Simulation summary

## Cs2SrMnBr6 (Fm-3m, No. 225)
r²SCAN results
heat of formation: -2.05 eV/atom

## Sc2YGaN4 (C2/m, No. 12), at the lattice parameters of Sc2InGaN4
r²SCAN results
remark: without LO-TO splitting
highest optical phonon frequency at Γ: 691 cm^-1

## AlHf4N4 (I4/m, No. 87), at the lattice parameters of ScHf4N4
r2SCAN-L results
density of states within about 0.2 eV of the Fermi energy: 0.324 states/eV per atom

## BaMgO2 (P4/nmm, No. 129)
HSE06 results
calculated minimum direct energy gap: 4.366 eV

## V3S2 (I4/mmm, No. 139), at p = 6 GPa
rVV10 results
lowest zone-center optical phonon frequency (negative if imaginary): 96.54 cm^-1

## Mg2CuZnO4 (Pmm2, No. 25)
SG4 results
density of states within about 0.2 eV of the Fermi energy: 0.103 states/eV per atom

## Ge2P2Te5 (P-3m1, No. 164)
HSE06 results
calculated bandgap energy: 0.40 eV

## RbAuH2I4 (I222, No. 23)
r²SCAN results
calculated bandgap energy: 2.61 eV

## IrRhIn2 (Fm-3m, No. 225)
PBEsol+SOC results
mean atomic volume: 16.4 Å3/atom

## LaGaGe (P6/mmm, No. 191)
MACE-MPA-0 (machine-learned potential) results
remark: without LO-TO splitting
highest optical phonon frequency at Γ: 219 cm^-1

## Cu2HgSiSTe3 (Cm)
GGA-PBEsol results
Voigt–Reuss–Hill shear modulus: 23.82 GPa
E_VRH: 63.11 GPa
ω_max(Γ) of the simulation cell: 435.6 cm^-1
Poisson's ratio (Hill): 0.325
longitudinal wave velocity of the polycrystalline aggregate: 3.782 km s⁻¹
S-wave velocity of the polycrystalline material: 1.928 km s⁻¹

## La2Ta3NbIr4 (C222, No. 21)
MACE-MPA-0 (machine-learned potential) results
Voigt–Reuss–Hill shear modulus: 42.67 GPa
E_VRH: 116.1 GPa
ω_max(Γ) of the simulation cell: 206.6 cm^-1
ΔE_mix vs. I4/mmm LaTa2Ir2 and I4/mmm LaNb2Ir2: 0.713 meV per atom
Poisson's ratio (Hill): 0.361
longitudinal wave velocity of the polycrystalline aggregate: 3.889 km s⁻¹

## YTiPO (P4/nmm, No. 129)
GGA-PBEsol results
resistivity ρ at 300 K: 43.6 μΩ-cm

## V2AlC MAX phase (P63/mmc, No. 194), biaxial ε_∥ = -1%, (11-20) plane
MACE-MPA-0 (machine-learned potential) results
mean atomic volume: 11.9 Å3/atom

## ScLa2 (C2/c)
GGA-PBEsol results
crystallographic density D_x: 5.802 g/cm^3
average nearest-neighbor distance: 3.446 Å
unit cell dimension a: 10.68 Å
lattice parameter b: 6.164 Å
c-axis lattice parameter: 6.694 Å
β (conventional cell): 123.0 degrees

## Cu2CdHfS2Se2 (Fmm2)
HSE06 results
heat of formation: -0.84 eV/atom

## Hf2ZrIr6Pt3 (C2/m, No. 12), biaxial ε_∥ = +1.5%, (001) plane
LDA results
density of states within about 0.4 eV of the Fermi energy: 0.569 states/eV per atom
E_strained − E_unstrained: 13.65 meV per atom
average of the two in-plane principal stresses (tension taken as positive): 9.380 GPa

## NbRhCo4 (F-43m)
OFR2 results
density of states within about 0.2 eV of the Fermi energy: 1.370 states/eV per atom
degree of spin polarisation around E_F: -67.89 %
largest local spin magnetic moment μ_spin: 1.565 Bohr magnetons

## TiNb2Ga (P4/mmm)
r²SCAN results
heat of formation: -0.29 eV/atom

## NaCaLuF6 (P3, No. 143)
HSE06 results
calculated minimum direct energy gap: 9.826 eV

## GaB4P4Sb (I-4, No. 82)
GGA-PBEsol results
heat of formation: -0.19 eV/atom

## Ga3PAs2 (I-4m2)
HSE06 results
calculated minimum direct energy gap: 1.725 eV

## AlInGa2S4Se2 (P1, No. 1), +2.4% strain applied along the [010] axis
MACE-MPA-0 (machine-learned potential) results
mean atomic volume: 25.5 Å3/atom

## YAg3Ge (P4mm, No. 99)
GGA-PBEsol results
density of states within about 0.2 eV of the Fermi energy: 0.537 states/eV per atom
Voigt–Reuss–Hill shear modulus: 23.39 GPa
E_VRH: 64.57 GPa
c11: 101.9 GPa
c12: 87.46 GPa
c13: 76.61 GPa

## Al2Nb4MoW5 (Cm, No. 8)
PET-MAD-S 1.6 (machine-learned potential) results
mean atomic volume: 16.3 Å3/atom

## GeSiC2 (P-4m2, No. 115), at p = 5 GPa
MACE-MPA-0+D3(BJ) (machine-learned potential) results
mean atomic volume: 10.9 Å3/atom

## BaSrCa2Ge2 (Pmn21, No. 31)
SevenNet-l3i5+D3(BJ) (machine-learned potential) results
incompressibility: 37 GPa

## TaNi4Ga (F-43m, No. 216)
GGA-PBEsol results
intraband plasma frequency ω_p (isotropic average): 2.471 eV
orientationally averaged ρλ figure of merit: 14.26 10⁻¹⁶ Ω m²
Poisson's ratio (Hill): 0.325
longitudinal wave velocity of the polycrystalline aggregate: 5.537 km s⁻¹
S-wave velocity of the polycrystalline material: 2.817 km s⁻¹
θ_D from elastic constants: 410.3 K

## B2AsP (P3m1, No. 156), superlattice, 1/1 stacking
GGA-PBEsol results
average lattice thermal conductivity at 300 K: 345.0 W m-1 K-1
lattice thermal conductivity perpendicular to the c axis at 300 K: 401.5 W m-1 K-1
c-axis κ_lat at 300 K: 231.9 W m-1 K-1
directionally averaged lattice thermal conductivity at 300 K without isotope scattering: 368.0 W m-1 K-1

## LaCuO2 (P63/mmc, No. 194)
SevenNet-l3i5 (machine-learned potential) results
mean atomic volume: 18.3 Å3/atom
expt.: LaCuO2 (R-3m): volume = 18.10 Å³/atom (diffraction)

## LiKO (R3m, No. 160)
HSE06+BSE results
electron–hole binding energy of the lowest direct excitonic state: 0.748 eV
lowest bright exciton energy: 2.652 eV
index of refraction at 589 nm (excitons included): 2.029

## Ba3Sr3Te2Se4 (C2)
GGA-PBEsol results
lowest zone-center optical phonon frequency (negative if imaginary): 59.08 cm^-1
ε_∞ (isotropic average): 5.756
directionally averaged long-wavelength refractive index: 2.399